PBE run on CdSnTe4Tl2 (100) surface (I-42m), t_film = 8.7 Å finished: ionization potential = 5.41 eV
HSE06@PBE run on scrutinyite-type O2Sn (100) surface, t_film = 7.2 Å finished: calculated direct band gap = 2.789 eV; vs observed: O2Sn (Pbcn): band gap = 3.79 eV (film, (100) face, optical transmittance)
r2SCAN+rVV10 run on Ge6HfTa2 (C222) (remark: doubtful: it includes the strain energy of another functional's geometry) finished: formation enthalpy = -0.31 eV per atom
PBE run on Al4Ni3Pt (P4/mmm) finished: formation enthalpy = -0.72 eV per atom